tetragonal BaNi2As2 (I4/mmm, no. 139), using the BaRu2As2 cell parameters; mBEEF; density of states within about 0.2 eV of the Fermi level: 0.714 states/eV per atom
hexagonal Ni3CuSn2 (P6/mmm, no. 191); DFT (PBEsol); resistivity at 300 K: 7.5 μΩ cm
monoclinic NaLiLaYTe4 (P2/m, no. 10); DFT (PBEsol); hole mass (harmonic mean over directions): 0.569 m_e; shear modulus (Hill average): 18.56 GPa; Young's modulus (Hill average): 46.72 GPa; highest zone-centre vibration of the computed cell: 202.9 cm⁻¹; energy of mixing from Li2LaYTe4 and Na2LaYTe4 in the P2/m structure: -0.660 meV/atom; Poisson's ratio (Hill average): 0.259
In3Al2As3Sb2 (R3m); DFT (PBEsol); lowest optical phonon at the zone centre (negative if imaginary): 27.88 cm⁻¹
orthorhombic Y2NiZnSi2 (Pmm2, no. 25), under 10 GPa pressure; r2SCAN meta-GGA (remark: doubtful: the cell's symmetry or starting geometry may have kept it from a lower structure); lowest optical phonon at the zone centre (negative if imaginary): 125.3 cm⁻¹
orthorhombic PbZrO3 (Imma, no. 74); HSE06 hybrid DFT; volume: 14.1 Å³ per atom [experiment: PbZrO3 (Pbam): volume = 14.25 Å³/atom (300 K, diffraction)]
half-Heusler HfRhAs; HSE06 hybrid DFT; calculated band gap: 1.04 eV
hexagonal MgSn2 (P-62m, no. 189); HSE06 hybrid DFT; calculated band gap: 0.00 eV